| compound | space group | case | theory | remark | calculated smallest direct gap [eV] | expt. |
|---|---|---|---|---|---|---|
| In$_3$PAs$_2$ | P3m1, #156 | ε_[0001] = -2%, uniaxial | HSE06 hybrid DFT | doubtful: the step to a band edge, which was taken from another method's bands, may not hold here | 0.222 | unstrained In3PAs2 (alloy, F-43m): band gap 0.7 eV (0 K, transmission edge and photoluminescence) |
| Mg2CdZn3O6 | Pmmm | +1.6% biaxial strain in the (001) plane, other dimensions held | PBE0@PBE | - | 3.574 | - |
| Ga$_2$TeSe | P$\bar{6}$m2, #187 | -3% (0001) biaxial strain, out-of-plane dimension fixed | HSE06@PBE | - | 1.326 | GaTe0.5Se0.5 (alloy, monoclinic, C2/m): band gap 1.8 eV (nanostructure, photoluminescence) |
| SnHfSr$_2$O$_6$ | P4/m, #83 | - | HSE06@PBE | - | 5.790 | - |
| InBr | Cmcm, #63 | - | GW (G0W0 from PBE) | - | 1.693 | smallest direct gap 2.33 eV (2 K, polarised reflection) |
| α-Si$_3$N$_4$ | P31c, #159 | biaxially strained by -1.5% in the (11$\bar{2}$0) plane | DFT (PBEsol) | - | 4.427 | unstrained Si3N4 (P31c): optical gap 5.6 eV (powder, diffuse reflectance edge) |
| tetragonal TlInTe2 | I4/mcm | - | DFT-LDA | doubtful: the gap is so narrow that the bands may be crossed or inverted | 0.280 | - |
| BiSbTe3 | - | sheet | HSE06@PBE | - | 1.390 | - |